Calculated properties

r²SCAN predicts that chalcopyrite CuGaS2 (I-42d) has a D$_{calc}$ of 4.41 g/cm3, a ΔE vs. competing phases of -69 meV per atom and a cohesive energy of 3.86 eV per atom. Measurements on it find a density of 4.2 g/cm³ (gallite).

r²SCAN predicts that a neutral yttrium vacancy (VY) in Gd$_{3}$Y$_{5}$O$_{12}$ (P1) has a change in total cell magnetization due to one vacancy of -1 μ_B.

RPBE gives the (100) surface of Nd$_{4}$GeSe$_{3}$ (I4/mmm) an E$_{ads}$(N) from RPBE of 0.17 eV.

the study of adsorption in HSE06+D4 (starting from r²SCAN+rVV10's structures) predicts that the (001) surface of CrP2O7 (P21) has a CO adsorption energy (HSE06+D4) of -0.97 eV.

HSE predicts that CuZnAuSiTeSe$_{2}$S (P2$_{1}$) has a calculated band gap of 1.94 eV.

r²SCAN predicts that Al$_{35}$WN$_{36}$ (Cm) has a V/N of 10.5 Å³ per atom.

r²SCAN+rVV10 gives Mg6Cd2O (Fm-3m) a magnetization M of 0.00 μ_B/atom.

r²SCAN predicts that ScWSi (P-62m) has a calculated band gap of 0.00 eV.

HSE gives LiTl$_{3}$Mo$_{2}$O$_{8}$ (P6$_{3}$mc) a heat of formation of -1.69 eV per atom.

r²SCAN gives Na$_{2}$Te$_{4}$O$_{9}$ (P-1) a bulk modulus B$_{0}$ of 31 GPa.

r²SCAN+rVV10 predicts that RbCaBi (P4/nmm) has a D$_{calc}$ of 4.40 g/cm3, a ΔE vs. competing phases of -83 meV per atom and a cohesive energy of 2.75 eV per atom.

r²SCAN gives the (110) surface of Al$_{2}$SiTe (Pna2$_{1}$) a surface energy σ of 0.63 J/m².

r²SCAN gives the (110) surface of Cu$_{7}$Ag (Fm-3m) a work function φ of 4.48 eV.

an optimally tuned hybrid (PBE-based) predicts that Cu₂CdGeSeS₃ (Cm) has a tuned percentage of short-range HF exchange of 26.2 % and a position variance ⟨r²⟩ − ⟨r⟩² of the tuning Wannier function of 0.72 Å².

r²SCAN+rVV10 predicts that the (310) surface of luzonite-type Ga$_{0.75}$Al$_{0.25}$As has a surface energy σ of 1.07 J/m².

the study of adsorption in HSE06+D4 (starting from r²SCAN's structures) predicts that the (110) surface of monoclinic LaCu$_{6}$ has a hydrogen adsorption energy E$_{ads}$ at the HSE06-D4 level of -0.64 eV.

r²SCAN+rVV10 gives Rb$_{3}$BP$_{2}$ (C2/c) a D$_{calc}$ of 2.87 g/cm3, a ΔE vs. competing phases of -118 meV per atom and a cohesive energy of 3.19 eV per atom.

r²SCAN+D3 predicts that Ta$_{2}$Te$_{3}$ (C2/m) has a magnetization M of 0.00 μ_B/atom.

HSE gives Li$_{4}$Ta$_{3}$NbO$_{12}$ (R3) a calculated band gap of 5.23 eV. Experiment gives LiNb0.25Ta0.75O3 (alloy, R3c) a band gap of 4.18 eV (diffuse reflectance).

r²SCAN predicts that the (010) surface of AgAlTeS (Cc) has a valence band maximum below the vacuum level of 5.66 eV.

HSE gives CaTeO$_{4}$ (P2/c) a calculated smallest direct gap of 3.89 eV.

r²SCAN+rVV10, against HSE06's band edges gives carbon at an interstitial site (C$_\text{i}$) in Bi$_{2}$GeS$_{4}$ (R-3m) a donor ionisation energy (E$_{C}$ − E$_{D}$) of 0.23 eV, an acceptor level above the VBM of 1.00 eV and a depth of the defect's deepest level from the nearer band edge of 0.23 eV.

r²SCAN predicts that Nd2Co2Al (Immm) (remark: 4f moments left out) has a maximum local magnetic moment of 1.51 μ_B, a volume magnetization μ$_{0M}$ of 0.27 T, an absolute DOS spin polarization at E$_{F}$ of 9 % and a FM stabilisation energy against the most favourable competing order of 5 meV per magnetic atom.

r²SCAN predicts that the (01-11) surface of NiCu$_{2}$ (P-3m1) has a work function φ of 4.89 eV.

the study of doping limits (r²SCAN, against HSE06's band edges) predicts that CaSc$_{2}$O$_{4}$ (Pnma) has a p-type Fermi level limit above E$_{v}$ of 0.65 eV and an E$_{CBM}$ − E$_{pin}$ for n-type doping of -0.02 eV.

r²SCAN gives Na$_{8}$ZrO$_{6}$ (R-3) a G of 36 GPa and a Young's modulus of 93 GPa.

r²SCAN predicts that the (031) surface of Zr$_{2}$V$_{3}$Si$_{4}$ (Pnma) has a surface energy σ of 2.30 J/m².

GGA-PBEsol gives a neutral aluminum vacancy (VAl) in Cr$_{2}$AlC MAX phase (aluminum chemical potential at its upper limit) a formation enthalpy of 2.18 eV.

r²SCAN predicts that the (001) surface of LuAM (Lu$_{4}$Al$_{2}$O$_{9}$) has a surface energy σ of 1.34 J/m².

r²SCAN+rVV10 predicts that In$_{2}$BiSb (I-42d) has a G of 19 GPa and a Young's modulus of 51 GPa.

r²SCAN gives DyHf$_{4}$Ru$_{5}$ (P4/mmm) a G of 95 GPa and a Young's modulus of 243 GPa.

r²SCAN+rVV10 predicts that KLuTe$_{2}$ (R-3m) has a bulk modulus B$_{0}$ of 34 GPa.